According to DFT (PBEsol), a 2D slab of vanadium diselenide (VSe<sub>2</sub>) (on the lattice of NbSe2) has a lowest zone-center optical phonon frequency (negative if imaginary) of 112.2 1/cm.
According to DFT (PBEsol), bronze-phase titanium dioxide (-1.2% biaxial strain in the (010) plane) has a ΔE vs. the undeformed cell of 3.938 meV per atom and a direction-averaged in-plane stress σ<sub>ip</sub> (positive for tension) of -4.211 GPa.
At the DFT (PBE) level, a 2D slab of ordered Sn<sub>0.5</sub>Ge<sub>0.5</sub>Se (+1% biaxial strain in its plane) shows an average electron effective mass of 0.20 mₑ.
At the DFT (PBEsol) level, HfN [P63/mmc] shows an atomic volume of 11 Å³ per atom. As measured, HfN (Fm-3m) has a volume of 11.53 Å³/atom (diffraction).
According to PBEsol+U, Sr<sub>2</sub>MoCrO<sub>6</sub> [P4/mmm] (remark: not the ground state) has a density of states within about 0.2 eV of the Fermi energy of 0.211 states/eV per atom, a DOS spin polarization near E<sub>F</sub> of 78.62 % and a maximum spin magnetic moment on a single atom of 2.775 Bohr magnetons.
At the DFT (PBE) level, SnGeSi<sub>2</sub>O<sub>8</sub> [P2/m] (+3% uniaxial strain along [010], other dimensions held) shows a mean nearest-neighbour (NN) spacing of 1.857 Å, a shortest center-to-vertex distance in the Sn coordination polyhedron of 2.040 Å and a d<sub>max</sub> from Sn to its first coordination shell of 2.112 Å.
According to HSE06@PBE, a 2D slab of indium monosulfide (InS) has an electron affinity χ of 3.5 eV.
According to rigid-ion Morse (force field), Sn<sub>2</sub>GeSiO<sub>8</sub> [C2/m] has a lowest zone-center optical phonon frequency (negative if imaginary) of 12.03 1/cm.
According to DFT (PBE), SiO2 [C2] has a computed min. direct gap of 5.733 eV. Experiment gives SiO2 (P42/mnm) an optical gap of 8.75 eV (single crystal, 290 K, optical absorption threshold).
According to PBE+U, NaTi2Mn6O13 [R-3] has a net magnetization of 1.1 μB per atom.
At the DFT-LDA level, SnGeSi6 [P-42m] (remark: without LO-TO splitting) shows a highest-frequency Γ mode without LO–TO splitting of 471 1/cm.
According to PET-MAD-S 1.6 (machine-learned potential), Nb<sub>3</sub>Mo<sub>3</sub>PtAl [Pmm2] (-2% uniaxial strain along [100]) has an atomic volume of 16 Å³ per atom.
At the DFT (PBEsol) level, WGeC<sub>2</sub> [P3m1] shows an atomic volume of 12 Å³ per atom.
At the rev-vdW-DF2 level, h-boron nitride [P6<sub>3</sub>/mmc] (started as P63/mmc) shows a density of 2.307 g cm⁻³, a mean nearest-neighbour (NN) spacing of 1.449 Å, a cell length a of 2.510 Å, a lattice parameter c of 6.547 Å and a shortest interatomic distance involving B of 1.449 Å. In the lab, it shows a density of 2.25 g/cm³ (hexagonal, theoretical) and a = 2.504 Å (hexagonal, graphite-type).
According to HSE06@PBE, ordered WS<sub>1.75</sub>Te<sub>0.25</sub> [P3m1] (+3% uniaxial strain along [11-20]) (remark: doubtful: the step to a band edge, which was taken from another method's bands, may not hold here) has a computed bandgap of 0.7 eV.
At the DFT (PBE) level, CsCl-type TiFe (+2.4% biaxial strain in the (001) plane) shows an atomic volume of 13 Å³ per atom. In experiments on unstrained TiFe (Pm-3m), the volume is 13.18 Å³/atom (diffraction).
According to HSE06+D4, RbBr [Fm-3m] (on the lattice of RbI) has a computed bandgap of 4.9 eV. As measured, unstrained RbBr (NaCl structure, Fm-3m) has a band gap of 7.2 eV.
According to DFT (PBEsol), ordered W<sub>0.5</sub>Mo<sub>0.5</sub>O<sub>3</sub> [P4/mmm] (at 15 GPa) has a cell length a of 3.722 Å, a lattice parameter c of 7.443 Å, a density of 6.052 g cm⁻³, a mean nearest-neighbour (NN) spacing of 1.859 Å, a shortest center-to-vertex distance in the Mo coordination polyhedron of 1.854 Å and a d<sub>max</sub> from Mo to its first coordination shell of 1.861 Å.
At the PET-OMat-S (machine-learned potential) level, Ba<sub>4</sub>HgSnS<sub>6</sub> [P-3m1] shows an elastic stiffness coefficient c<sub>11</sub> of -7.65 GPa, an elastic stiffness coefficient c<sub>12</sub> of 110.5 GPa, an elastic stiffness coefficient c<sub>13</sub> of 33.04 GPa, an elastic stiffness coefficient c<sub>33</sub> of 61.45 GPa and an elastic stiffness coefficient c<sub>44</sub> of -26.01 GPa.
According to r2SCAN meta-GGA, Fe3Co2Cu7 [P-4m2] (at 16 GPa) has a net magnetization of 1.0 μB per atom.
At the DFT (PBE) level, ferroelectric LiNbO3 [R3c] (+4.5% shear strain between [1-100] and [0001]) shows a harmonic mean of the directional hole effective masses of 2.792 mₑ, a ΔE vs. the undeformed cell of 3.254 meV per atom and a shear stress τ of 2.146 GPa.
According to DFT (PBEsol), a 2D slab of ZrTiSn<sub>2</sub>Se<sub>8</sub> (on the lattice of ZrTiSn2S8) has an electron affinity χ of 5.1 eV.
At the DFT (PBE) level, ZnGeN2 [P21/c] (-1% uniaxial strain along [100]) shows an average electron effective mass of 0.17 mₑ.
At the DFT (PBEsol) level, ordered Cd<sub>0.5</sub>Zn<sub>0.5</sub>Te [P3m1] (-0.8% uniaxial strain along [1-100]) shows a mean transverse strain ε<sub>trans</sub> of 0.246 %.
According to r2SCAN meta-GGA, TaVO5 [P21/m] has a cell length a of 3.916 Å, a lattice parameter b of 3.722 Å, a lattice parameter c of 12.40 Å, a density of 5.731 g cm⁻³, a mean nearest-neighbour (NN) spacing of 1.796 Å and a lattice parameter β (conventional cell) of 90.09 deg.
At the PW91 level, SrPbHf2O6 [P4/mmm] shows an atomic volume of 14 Å³ per atom.
At the r2SCAN meta-GGA level, CaHgGeSb<sub>2</sub> [P-6m2] shows a density of states within about 0.2 eV of the Fermi energy of 0.557 states/eV per atom.
At the LAK level, orthorhombic AuTe2I [Pmma, no. 51] (remark: doubtful) shows a density of states within about 0.2 eV of the Fermi energy of 0.118 states/eV per atom.
At the CHGNet 0.3.0 (machine-learned potential) level, diamond (carbon) (+2% biaxial strain in the (001) plane) (remark: without LO-TO splitting) shows a highest-frequency Γ mode without LO–TO splitting of 1054 1/cm. In experiments on unstrained C (diamond, Fd-3m), the highest zone-centre phonon is 1332 cm⁻¹ (single crystal, T2g, Raman).
At the r2SCAN meta-GGA level, Ca<sub>2</sub>PbSnO<sub>6</sub> [I4/m] (at 6 GPa) shows an average electron effective mass of 0.29 mₑ.
According to DFT (PBE), Sr<sub>2</sub>TiZrO<sub>6</sub> [P4/mmm] has an atomic volume of 13 Å³ per atom.
At the PET-MAD-S 1.6 (machine-learned potential) level, TiVSi<sub>2</sub> [R-3m] shows an atomic volume of 15 Å³ per atom.